## triclinic Hg₂TaBr₆ (#2)
hybrid DFT (HSE06) results
theoretical electronic band gap: 1.8 eV

## orthorhombic Sm₂MnSbO₇ (#74)
r²SCAN+U results
formation energy per atom: -2.8 eV atom⁻¹

## orthorhombic Si₂H₆Te (#31)
r²SCAN+D4 results
net magnetization: 0.0 μB per atom

## triclinic BiUTaO₆ (#2)
DFT (r2SCAN) results
remark: the magnetic order is undecided
maximum local moment m_max: 1.70 μ_B
magnetization: 0.19 T
min(E_non-FM) − EFM: 1 meV per magnetic atom

## orthorhombic V₂FeC₂ (#63)
DFT (r2SCAN) results
formation energy per atom: -0.3 eV atom⁻¹

## tetragonal UFe₂Si₂ (#139), spin polarization neglected
DFT (r2SCAN) results
modulus of rigidity (G): 113 GPa
Young's modulus: 284 GPa

## rhombohedral TmScS₃ (#155)
PBE0 results
remark: 4f levels left out
Eg (PBE0): 3.57 eV

## YThW2N5 (P4/mmm)
the learned potential PET-MAD, at its own relaxed structure and not DFT's results
mean atomic volume of the MLFF-optimized structure: 12.65 Å³/atom
MLIP formation energy (MLIP-relaxed structures): -1.150 eV atom⁻¹
MLIP energy above competing phases (MLIP-relaxed structures): 148 meV atom⁻¹

## rhombohedral Tl₂GeTeO₆ (#146)
DFT (r2SCAN) results
formation energy per atom: -1.3 eV atom⁻¹

## tetragonal KRh₄O₈ (#87)
DFT (PBE) results
net magnetization: 0.2 μB per atom

## trirutile CoTa₂O₆
DFT (PBE) results
mean atomic volume: 12 Å³/atom
measured: volume = 11.43 Å³/atom (diffraction)

## TiOSe (R-3m)
DFT (r2SCAN) results
r2SCAN-calculated ε_inf: 14.61

## triclinic Li₄OsO₅ (#2)
DFT (r2SCAN) results
energy released on O₂ uptake: 1.56 eV per molecule
energy released on CO₂ uptake: 1.36 eV per molecule
O₂ uptake by weight in the first reaction step: 2.7 %
CO₂ uptake by weight in the first reaction step: 7.4 %

## SrCu2ZnO4 (I4mm)
DFT (r2SCAN) results
largest altermagnetic band splitting: 0.40 eV
average altermagnetic spin splitting: 0.166 eV
E(lowest non-altermagnetic order) − E(lowest altermagnetic order): 1.2 meV per magnetic atom

## Np2Zr3Si4 (P21)
DFT (r2SCAN) results
formation energy per atom: -0.7 eV atom⁻¹

## tetragonal Mn₃Al₄Si₂ (#139)
DFT (r2SCAN) results
remark: the magnetic order is undecided
net magnetization: 0.3 μB per atom

## monoclinic Hf₂Ti₃Ni₉In₅ (#5)
DFT (r2SCAN) results
net magnetization: 0.0 μB per atom

## rhombohedral LuOI (#166)
r²SCAN+rVV10 results
formation energy per atom: -2.9 eV atom⁻¹

## monoclinic C₂H₄O₂Se (#4)
r²SCAN+D3 results
net magnetization: 0.0 μB per atom

## SrAg2SiSe4 (I-42m)
hybrid DFT (HSE06) results
theoretical electronic band gap: 0.9 eV

## orthorhombic Ce₄C₂Cl₅ (#71)
r²SCAN+rVV10 results
volumetric mass density: 4.89 g/cc
energy relative to competing phases: -26 meV atom⁻¹
E_coh: 5.52 eV atom⁻¹
electronic DOS g(EF): 0.21 per eV per atom

## orthorhombic AlPO₄ (#70)
hybrid DFT (HSE06) results
theoretical electronic band gap: 7.4 eV
measured: AlPO4 (phase not stated): optical gap = 8.1 eV

## tetragonal CsIr₂SbAs (#107)
DFT (r2SCAN) results
volumetric mass density: 9.08 g/cc
energy relative to competing phases: -7 meV atom⁻¹
E_coh: 4.56 eV atom⁻¹
electronic DOS g(EF): 0.26 per eV per atom

## tetragonal BaNd₂ZnS₅ (#140)
DFT (PBE) results
formation energy per atom: -1.8 eV atom⁻¹